Pd33Se4 (space group P4/mmm) by r²SCAN+rVV10 -> rigidity modulus 40 GPa, modulus of elasticity in tension 113 GPa
Ta₅₂SiSe₂₆ (space group P4, #75) by r²SCAN+D4 -> net magnetization 0.00 μ_B/atom
Cu₃Ga₃Al₂(NH₃)₂Se₉ (space group C2, #5), (100) slab by r²SCAN+rVV10 -> γ_surf 0.23 J m⁻²
titanium disilicide (space group I4₁/amd, #141) by r2SCAN meta-GGA -> bulk modulus K 135 GPa [lab value: TiSi2 (Fddd): bulk modulus 148.9 GPa (single crystal, Hill average of Nakamura's measured elastic constants)]
KHf₃N₄ (space group P6₃/mmc, #194) by r²SCAN+rVV10 -> mean atomic volume 13.2 Å3/atom
SbAsSeS₂ (space group P2₁/c, #14) by r2SCAN meta-GGA -> ε_elec from r2SCAN 7.88
KTi8Al2Bi2N3 (space group P4/mmm) by r2SCAN meta-GGA -> mean atomic volume 17.9 Å3/atom
CeY₃N₄ (space group Pm3̄m, #221) by r2SCAN meta-GGA (remark: the magnetic order is undecided) -> largest atomic magnetic moment 0.45 μB, spontaneous magnetization 0.00 T, Fermi-level spin polarization magnitude 0.00 %, energetic preference for ferromagnetism over the lowest-lying alternative ordering -3 meV per magnetic atom
Mg4Ag3Tl (space group P4/mmm) by r2SCAN meta-GGA -> enthalpy of formation -0.16 eV atom⁻¹
LaIrC₂ (space group P4₁, #76) by HSE06 hybrid DFT -> calculated bandgap 0.00 eV
zinc-blende cadmium telluride (space group F4̄3m, #216) by HSE06 hybrid DFT -> mean atomic volume 35.5 Å3/atom [lab value: volume 34.01 Å³/atom (diffraction)]
LiV₆O₇ (space group R3̄, #148) by HSE06 hybrid DFT -> mean atomic volume 9.6 Å3/atom
Zr₃Te₄ (space group P3̄m1, #164) by r²SCAN+rVV10 -> E_exf 28.9 meV/Å^2, exfoliation energy excluding the vdW contribution 9.3 meV/Å^2
HgTi₂O₅ (space group Cmcm, #63) by r2SCAN meta-GGA -> net magnetization 0.00 μ_B/atom
Pb5ZrTi4O15 (space group Cmm2), neutral O vacancy by r2SCAN meta-GGA (remark: unsure) -> total magnetic moment difference (cell with one vacancy minus perfect cell) 0.00 μB
CaFeMoSb2(PO4)6 (space group R3), (01-12) surface by r²SCAN+U -> γ_surf 0.93 J m⁻²
LiNi₄Co₄Ga₃O₁₆ (space group P4̄m2, #115) by r2SCAN meta-GGA -> mean atomic volume 9.5 Å3/atom
CdZnSeS (space group Pmc2₁, #26) by r²SCAN+rVV10 -> calculated bandgap 1.66 eV [lab value: Cd0.5Zn0.5S0.5Se0.5 (wurtzite, P63mc): band gap 2.43 eV (film, 300 K, optical transmission)]
Na8Al6HSi6O26Br (space group P1) by r2SCAN meta-GGA -> bulk modulus K 58 GPa
Ti₃GaGe₂Sb₂Te (space group P4̄m2, #115), (001) slab, slab: large by RPBE -> Cl adsorption energy (RPBE) 0.26 eV
MgScHf2N4 (space group I-4m2) by r2SCAN meta-GGA -> calculated density 8.90 g/cm3, decomposition energy ΔE_d (compound minus competing phases) 4 meV per atom, atomisation energy per atom 6.60 eV atom⁻¹, DOS at the Fermi level 0.15 per eV per atom
Y₂CoMnO₆ (space group P2₁/c, #14) by HSE06 hybrid DFT -> largest atomic magnetic moment 2.68 μB, spontaneous magnetization 0.64 T
Hf₅BN₄ (space group I4/m, #87) by r2SCAN meta-GGA -> enthalpy of formation -1.72 eV atom⁻¹
Ca₄SiN₄ (space group P1̄, #2) by r2SCAN meta-GGA -> calculated density 3.12 g/cm3, decomposition energy ΔE_d (compound minus competing phases) 20 meV per atom, atomisation energy per atom 4.81 eV atom⁻¹
CsBaTi5NbBi4Sb4 (space group Fmm2) by r²SCAN+rVV10 -> net magnetization 0.00 μ_B/atom
NiGa₁₆TiSn₆O₄₀ (space group P1, #1), (001) slab, spin-unpolarized by r2SCAN meta-GGA (remark: may be polar) -> γ_surf 1.13 J m⁻²
Li3B13N14 (space group Pm), (60-1) surface by r²SCAN+rVV10 (remark: may be polar) -> γ_surf 0.27 J m⁻²
Cu₄S₃ (space group P6₃/m, #176) by r2SCAN meta-GGA -> lowest Γ-point optical vibrational wavenumber 56 cm⁻¹, maximum zone-center phonon frequency without the nonanalytic correction 343 cm⁻¹
Fe4Ni5Pt3 (space group Pmmm), neutral Fe vacancy by r2SCAN meta-GGA -> total magnetic moment difference (cell with one vacancy minus perfect cell) -2.89 μB
barium disulfide (space group C2/c, #15) by HSE06 hybrid DFT -> calculated bandgap 2.72 eV [lab value: BaS2 (C2/c): band gap 2.72 eV (nanostructure, diffuse reflectance)]
GaNbWO₆ (space group Cc, #9) by r²SCAN+U -> rigidity modulus 45 GPa, modulus of elasticity in tension 115 GPa
Rb₂CuVTe₂Se₂ (space group Fdd2, #43) by r²SCAN+rVV10 -> bulk modulus K 19 GPa